WHf3O8 (Cmmm) / MACE-MPA-0 (machine-learned potential) / bulk modulus: 198 GPa
spinel lithium zinc niobate / PBEsol / atomic volume: 11.0 A^3/atom [experiment: volume = 11.07 Å³/atom (293 K, diffraction)]
rhombohedral GaInNSb (R3m) / optB88-vdW (remark: without LO-TO splitting) / highest-frequency Γ mode without LO–TO splitting: 504 cm-1
CoNi3Al4 (Im-3m) / SevenNet-0 (machine-learned potential) / atomic volume: 11.9 A^3/atom
rhombohedral scandium aluminate (R32) / SevenNet-0 (machine-learned potential) / single-crystal elastic constant C44: 94.94 GPa / Hill-averaged Poisson ratio: 0.288 / polycrystalline longitudinal elastic wave velocity v_l: 9.165 km/s / polycrystalline shear wave velocity: 5.004 km/s / θ_D^el: 763.6 K [experiment: ScAlO3 (Pnma): transverse speed of sound = 4.86 km/s (polycrystal, bulk density 4.15 g/cm3); ScAlO3 (perovskite, Pnma): longitudinal speed of sound = 10.08 km/s (isotropic aggregate)]
trigonal GeS2Te2W (P3m1) / rev-vdW-DF2 / electronic DOS in a window of about ±0.2 eV centered on the Fermi energy: 0.557 states/eV per atom
Ga4P3As (I-42m) / PBEsol / directionally averaged hole effective mass (harmonic mean): 0.178 mₑ / G_H: 50.67 GPa / isotropic Young's modulus in the Voigt–Reuss–Hill (VRH) scheme: 125.7 GPa / single-crystal elastic constant C11: 128.1 GPa / single-crystal elastic constant C12: 57.24 GPa
Zr2CS MAX phase (P63/mmc) / r2SCAN / unit cell dimension a: 3.429 Å / lattice parameter c: 12.20 Å / mass density: 6.059 g/cm3 / ⟨d_NN⟩: 2.418 Å [experiment: a = 3.396, c = 12.11 Å (diffraction), density = 6.2 g/cm³]
orthorhombic BrLuS (Pmmn) / rev-vdW-DF2 / atomic volume: 27.5 A^3/atom
tetragonal Ca2F6Sr (I4/mmm) / LDA (remark: doubtful) / directionally averaged hole effective mass (harmonic mean): 1.918 mₑ
monoclinic AlO7ScSi2 (C2), ε_biax = -1.5% in the (100) plane / PBE / atomic volume: 10.6 A^3/atom
MgNiO2 (Fd-3m) / PW91 / electron effective mass: 1.23 mₑ